Cu2GaBS4 (I-4); hybrid DFT (HSE06); calculated E_gap 3.1 eV
Ca4NPTe (Cmcm); DFT (PBEsol); hole eff. mass (directional harmonic avg.) 0.301 m₀; arithmetic mean of the Voigt and Reuss shear moduli 36.15 GPa; E_VRH 89.29 GPa; Poisson's ratio from the Hill-averaged bulk and shear moduli 0.235; longitudinal wave velocity of the polycrystalline aggregate 5.568 km/s
GaAl2PSb2 (P3m1); DFT-LDA (remark: doubtful: it includes the strain energy of another functional's geometry); ΔEf -0.2 eV per atom
TlTaF6 (R-3m); DD-RSH-CAM; calculated E_gap 9.1 eV
Mg2Zn3Se3Te2 (Cm); DFT (r2SCAN); ΔEf -0.9 eV per atom
TaRu3RhAl3 (Amm2); hybrid DFT (HSE06); calculated E_gap 0.0 eV
orthorhombic SiS2 (Ibam), uniaxial [100] strain of -1.5%; HSE06+D3; unit-cell edge length a 5.482 Å; lattice constant b 10.26 Å; c 5.534 Å; crystallographic density Dx 1.967 g/cm³; average distance from each atom to its closest neighbor 2.125 Å; distance from sulfur to the closest atom in its first coordination shell 2.125 Å; vs experiment: SiS2 (Ibam): a = 5.564 Å (structure determination, on the paper's own axes); unstrained SiS2 (Ibam): density = 2 g/cm³
ScGaN2 (R-3m), uniaxial [11-20] strain of +2.4%; hybrid DFT (HSE06); calculated Eg (direct) 4.005 eV
AlN (P42/mnm); hybrid DFT (HSE06); unit-cell edge length a 5.281 Å; c 3.097 Å; crystallographic density Dx 3.152 g/cm³; average distance from each atom to its closest neighbor 1.862 Å; mean bond length at the Al site for 4-fold coordination 1.886 Å; vs experiment: AlN (P63mc): density = 3.257 g/cm³
CuNiCo4 (F-43m), in the unit cell of TiNiCo4; DFT (PBEsol); near-Fermi-level density of states (DOS, window half-width ≈ 0.2 eV) 1.453 states/eV per atom; spin polarization near the Fermi level -76.30 %; largest single-site spin moment (m_max) 1.760 μB
Cd2Mg2SSe3 (P3m1); DFT (PBEsol); calculated E_gap 1.2 eV
CoPt3 (Pm-3m); DFT (r2SCAN); min. optical phonon freq. at Γ (imag. as negative) 114.2 cm⁻¹
Hf2CuH2 (I4/mmm); DFT (r2SCAN); average volume per atom 12 Å³/atom
In2YSi2 (I4/mmm), in the unit cell of Mg2YSi2; MS1; near-Fermi-level density of states (DOS, window half-width ≈ 0.2 eV) 0.549 states/eV per atom
Cs2GeF2Cl4 (I4/mmm), +3% equibiaxial strain in (001); DFT (PBEsol); average volume per atom 29 Å³/atom
Ru3Al2Sn (P-3m1); hybrid DFT (HSE06); bulk modulus B0 222 GPa
ZrSe2 (R-3m), at 2 GPa; r2SCAN+D3(BJ); change in cell volume -5.346 %
Ag2SnSeSTe (Cc); SevenNet-0+D3(BJ) (machine-learned potential); isotropic aggregate VS 0.930 km/s; Debye characteristic temperature from elastic data 103.9 K
In3NAsSb (P3m1), +1% uniaxial strain along [1-100], other dimensions held; MACE-MPA-0 (machine-learned potential); E(ε) − E(0) 0.556 meV per atom; uniaxial stress (+ tensile, − compressive) 0.660 GPa
BaCuGaGe2 (I-4m2); DFT (PBEsol) (remark: without LO-TO splitting); highest-frequency Γ mode without LO–TO splitting 203 cm⁻¹
In2Ga2PSb3 (Cm), at 3 GPa; PET-MAD-S 1.6 (machine-learned potential); average volume per atom 28 Å³/atom
Y2C electride, under biaxial strain of +1.6% in the (0001) plane, other dimensions fixed; optB88-vdW; calculated E_gap 0.0 eV; vs experiment: unstrained Y2C (R-3m): band gap = 0 eV (metallic, no gap)
Ca3PN3 (P4/mmm); HSEsol (remark: without LO-TO splitting); highest-frequency Γ mode without LO–TO splitting 1144 cm⁻¹
Ge2SeS2 (Cc); MACE-MPA-0 (machine-learned potential); average volume per atom 32 Å³/atom
SrS (P63/mmc); vdW-DF-cx; average volume per atom 27 Å³/atom; vs experiment: SrS (Fm-3m): volume = 27.14 Å³/atom (diffraction)
AlIn3N4 (Pm-3m); PET-OMat-S (machine-learned potential); average volume per atom 12 Å³/atom
monoclinic HfO2 (P21/c), at 2 GPa; DD-RSH-CAM; calculated E_gap 6.7 eV; vs experiment: HfO2 (monoclinic, P21/c) at ambient pressure: band gap = 5.7 eV
Ge2Si (P3m1), -0.75% equibiaxial strain in (0001); GFN1-xTB (tight binding); calculated E_gap 0.2 eV
cubic BAs (F-43m); MS-PBEl; average volume per atom 14 Å³/atom; vs experiment: volume = 13.63 Å³/atom (diffraction)
NaMg4SbBi2 (P4/mmm); DFT (PBEsol); calculated Eg (direct) 0.210 eV
Pb5SSe4 (R3m); DFT (r2SCAN); hole eff. mass (directional harmonic avg.) 0.608 m₀
rock-salt CdS, uniaxial [001] strain of +4.5%; PET-OMAD-S (machine-learned potential); average volume per atom 20 Å³/atom; vs experiment: unstrained CdS (F-43m): volume = 24.81 Å³/atom (diffraction)